r²SCAN run on Ba4ZnTiOs2O12 in R-3m finished: net magnetic moment μ = 0.00 μ_B/atom
r²SCAN run on Na3Mn3BiP2 in C2/m finished: largest local moment = 3.91 μB, μ_0M_s = 0.00 T, energy gain of the FM state over the most stable alternative spin configuration = -449 meV per magnetic atom
r²SCAN run on LiPr2OsO6 in P2_1/c finished: V/N = 12.3 Å3/atom
PBE run on Ruddlesden-Popper Sr2ZrO4 in I4/mmm finished: V/N = 15.8 Å3/atom
r2SCAN+D3 run on calomel (mercury(I) chloride) finished: V/N = 27.2 Å3/atom [observed: volume = 27.35 Å³/atom (diffraction)]
r²SCAN run on strontium magnesium tungstate in C2/m finished: formation energy = -3.02 eV/atom
r²SCAN run on Li7Pd in Fm-3m finished: density ρ = 1.93 g cm⁻³, E_hull (compound itself excluded from the hull) = 49 meV atom⁻¹, atomization energy per atom = 1.98 eV/atom, N(EF) = 0.37 per eV per atom
r²SCAN run on Li2VCoAs2 in P-4m2 finished: calculated VBM–CBM gap = 0.00 eV
r²SCAN run on Tl2CrVCl6 in C2 finished: largest local moment = 3.35 μB, μ_0M_s = 0.00 T, energy gain of the FM state over the most stable alternative spin configuration = -88 meV per magnetic atom
r2SCAN+U run on Cs2PbNiF6 in Fm-3m finished: V/N = 17.9 Å3/atom
r²SCAN run on CaYHfB6 in P6mm finished: shear modulus = 163.4 GPa, Young's modulus (Y) = 373 GPa
r²SCAN run on LiBe4AlN4 in P2/c finished: net magnetic moment μ = 0.00 μ_B/atom
r²SCAN run on PmIr2P2 in P3_121 (remark: 4f moments left out) finished: net magnetic moment μ = 0.00 μ_B/atom
HSE06 run on LiCa2Ga in Fm-3m finished: net magnetic moment μ = 0.00 μ_B/atom
r²SCAN run on Na10Hg2O7 in C2 finished: calculated min. direct gap = 2.19 eV
r2SCAN+U run on GdCrO3 in Pnma finished: formation energy = -3.17 eV/atom
PBE run on NaAgS in Fddd finished: V/N = 23.9 Å3/atom
PBEsol+DMFT at 600 K with a fixed double counting, paramagnetic run on Fe3As in Pm-3m, double counting: fixed, kelvin: 600 finished: DMFT-calculated electronic gap of the paramagnet = 0.0 eV, DMFT mass enhancement = 5.3, γ_DMFT per f.u. = 176.0 mJ/(mol K²), largest dynamically screened local magnetic moment along a single axis in the paramagnetic phase (DMFT) = 1.9 μB, highest DMFT-calculated instantaneous local moment along the quantization axis = 2.40 μB
r²SCAN run on Ca2SiB7 in Cmmm finished: V/N = 11.7 Å3/atom
r²SCAN run on Ti3Fe9Si4 in Pm-3m finished: net magnetic moment μ = 0.25 μ_B/atom
r²SCAN run on SrCu2Cd(CN)6 in P1 finished: net magnetic moment μ = 0.00 μ_B/atom
HSE06 run on lutetium tantalate in P2/c finished: calculated VBM–CBM gap = 6.04 eV
r²SCAN run on Li2RuO4 in Pc finished: density ρ = 3.22 g cm⁻³, E_hull (compound itself excluded from the hull) = 86 meV atom⁻¹, atomization energy per atom = 4.45 eV/atom
r²SCAN run on LuPtIn in Pnma finished: V/N = 20.9 Å3/atom
r²SCAN run on Mg3Ag2H2 in I4/mmm finished: net magnetic moment μ = 0.00 μ_B/atom
r²SCAN run on Sr3CuO2F4 in P4/mmm finished: largest local moment = 0.47 μB, μ_0M_s = 0.00 T, energy gain of the FM state over the most stable alternative spin configuration = -40 meV per magnetic atom
PBE run on Hf3Co7B2 in R-3m finished: net magnetic moment μ = 0.00 μ_B/atom
r2SCAN+rVV10 run on AgTaO3 in R-3c finished: V/N = 12.0 Å3/atom [observed: AgTaO3 (R3c): volume = 12.10 Å³/atom (diffraction)]
r2SCAN+rVV10 run on BiAl4Se5 in Pmm2 finished: mass of selenium liberated in step 1 relative to initial sample mass = 55.5 %
PBE run on LaRu2Si2 in I4/mmm finished: V/N = 18.0 Å3/atom
PBE run on VPt3 in Pm-3m finished: net magnetic moment μ = 0.32 μ_B/atom [observed: saturation moment per atom = 0.0253 μB (Cu3Au type, atomically ordered)]
r2SCAN+rVV10 run on SiO2 in P21/c finished: density ρ = 2.38 g cm⁻³, atomization energy per atom = 6.52 eV/atom [observed: SiO2 (amorphous, fused quartz glass): density = 2.2 g/cm³ (293 K); SiO2 (α-quartz, P3121): cohesive energy = 6.3861 eV per atom (0 K)]